First-principles data

Within DFT (PBEsol), RaAuSeF in P4/nmm, no. 129 (-1.5% equibiaxial strain in (110), other strain components zero) (remark: without LO-TO splitting) is found to have a highest Γ-point phonon frequency of 254 1/cm. CoO (cobaltous oxide) in R3m, no. 160 was studied in PBEsol+SOC, where its near-Fermi-level density of states (DOS, window half-width ≈ 0.4 eV) equals 0.858 states/eV per atom, its largest atomic spin magnetic moment equals 1.994 μ_B and its maximum magnitude of the site-projected orbital moment equals 0.106 μ_B. As measured, CoO (NaCl type, Fm-3m) has an ordered moment of 3.8 μB (for Co, extrapolated to 0 K). Within hybrid DFT (HSE06), low-pressure magnesium boronitride ((10-10) plane strained biaxially by +0.8%) is found to have a c-axis lattice parameter of 16.14 Å, a D_calc of 2.390 g/cm3, an average nearest-neighbour interatomic distance of 1.743 Å, a shortest center-to-vertex distance in the N coordination polyhedron of 1.338 Å, a longest N–neighbour distance in the first coordination sphere of 2.052 Å and a strain perpendicular to the (10-10) plane of -0.698 %. When Mg3BN3 (hexagonal, Mg3BN3(I), low-pressure phase, P63/mmc) is measured, the density is 2.4 g/cm³ (calculated from lattice parameters). When unstrained Mg3BN3 (P63/mmc) is measured, a = 3.545, c = 16.035 Å (diffraction). Hf3MoSi2 in P2/m, no. 10 was studied in r²SCAN+rVV10 (remark: doubtful: the average over energy may be far from the value at the Fermi level itself, and can even change the other way), where its near-Fermi-level density of states (DOS, window half-width ≈ 0.4 eV) equals 0.551 states/eV per atom. Hf2NbTiN4 in Pmm2, no. 25 was studied in mBEEF, where its near-Fermi-level density of states (DOS, window half-width ≈ 0.2 eV) equals 0.347 states/eV per atom. Within DFT (PBEsol), KAgAcScSe4 in P2/m, no. 10 (remark: doubtful) is found to have a hole effective mass (harmonic mean over directions) of 0.378 m₀. Ga3Al2N3P2 in R3m, no. 160 was studied in hybrid DFT (HSE06), where its near-Fermi-level density of states (DOS, window half-width ≈ 0.2 eV) equals 0.029 states/eV per atom. PbGeP2 in I-42d, no. 122 was studied in DFT (LDA), where its volume per atom equals 22.2 A^3/atom. Hf2SiGe in Pmn21, no. 31 was studied in OFR2, where its formation energy equals -0.73 eV per atom. Within DFT (PBEsol), La3Cd in Pm-3m, no. 221 is found to have a D_calc of 7.199 g/cm3, an average nearest-neighbour interatomic distance of 3.507 Å, a lattice parameter along the a axis of 4.960 Å and an average nearest-neighbor distance at the 12-coordinate Cd site of 3.507 Å. V2In in I4/mmm, no. 139 was studied in DFT (LDA), where its near-Fermi-level density of states (DOS, window half-width ≈ 0.2 eV) equals 0.700 states/eV per atom and its mean carrier speed at the Fermi energy equals 3.465 10⁵ m/s. LaHgHfBi3 in P21/m, no. 11 was studied in hybrid DFT (HSE06), where its formation energy equals -0.50 eV per atom. Within DFT (PBEsol), Ba2Co2OSe2F2 in I4/mmm, no. 139 is found to have an elastic stiffness coefficient c13 of 49.76 GPa, an elastic stiffness coefficient c33 of 81.18 GPa, an elastic stiffness coefficient c44 of 39.43 GPa, a largest atomic spin magnetic moment of 2.263 μ_B, a ν_VRH of 0.296 and a longitudinal wave velocity of the polycrystalline aggregate of 4.354 km s⁻¹. PtCd5 in P-6m2, no. 187 was studied in SCAN, where its near-Fermi-level density of states (DOS, window half-width ≈ 0.2 eV) equals 0.327 states/eV per atom. TaVIr2 in I-4m2, no. 119 was studied in DFT (r2SCAN), where its D_calc equals 17.25 g/cm3, its average nearest-neighbour interatomic distance equals 2.703 Å, its lattice parameter along the a axis equals 3.822 Å, its c-axis lattice parameter equals 8.122 Å and its average nearest-neighbor distance at the 12-coordinate V site equals 2.760 Å. Ga3BP3Sb in Amm2 was studied in DFT (PBEsol), where its minimum optical phonon frequency ω_min at the Γ point (imaginary modes negative) equals 74.11 1/cm. NiAu2Ag in Cm, no. 8 was studied in DFT (r2SCAN), where its bulk elastic modulus equals 148 GPa. Within DFT (r2SCAN), HfSnO4 in I41/amd, no. 141 is found to have a one-third of the trace of the high-frequency dielectric tensor of 4.430, a n∞ (orientational average) of 2.105 and a Δn (ne − no) of 0.179. Within DFT (PBEsol), GaAlSb2 in P21/m, no. 11 is found to have a Voigt–Reuss–Hill shear modulus of 26.22 GPa, a Hill Young's modulus EH of 67.04 GPa, a ν_VRH of 0.278, a theoretical Vickers hardness (Hv, empirical model) of 3.960 GPa, a longitudinal wave velocity of the polycrystalline aggregate of 4.208 km s⁻¹ and a speed of sound (shear waves, polycrystal) of 2.332 km s⁻¹. Experimentally, Al0.5Ga0.5Sb (alloy, F-43m) has a Knoop hardness of 335 kgf/mm² (polycrystal). Within LAK, LaMnSi3 in I4mm is found to have a near-Fermi-level density of states (DOS, window half-width ≈ 0.2 eV) of 0.591 states/eV per atom. CaLuS2 in P4/mmm, no. 123 was studied in DFT (r2SCAN), where its D_calc equals 5.562 g/cm3, its average nearest-neighbour interatomic distance equals 2.748 Å, its lattice parameter along the a axis equals 3.895 Å, its c-axis lattice parameter equals 5.495 Å and its average nearest-neighbor distance at the 6-coordinate Lu site equals 2.752 Å. Within GLLB-SC, ilmenite-type zinc tin trioxide in R-3, no. 148 ((0001) plane strained biaxially by -3%) is found to have a calculated Eg of 3.70 eV. Experimentally, unstrained ZnSnO3 (R-3) has a band gap of 3.7 eV (powder, optical absorption). Ba3CoO6 in C2/m was studied in DFT (PBEsol), where its net spin moment equals 0.30 Bohr magnetons per atom. Within hybrid DFT (HSE06), Zr2Fe2Al in Immm, no. 71 is found to have a near-Fermi-level density of states (DOS, window half-width ≈ 0.2 eV) of 0.446 states/eV per atom, a Voigt–Reuss–Hill shear modulus of 54.99 GPa, a Hill Young's modulus EH of 147.8 GPa, a ν_VRH of 0.344, a longitudinal wave velocity of the polycrystalline aggregate of 5.879 km s⁻¹ and a speed of sound (shear waves, polycrystal) of 2.869 km s⁻¹.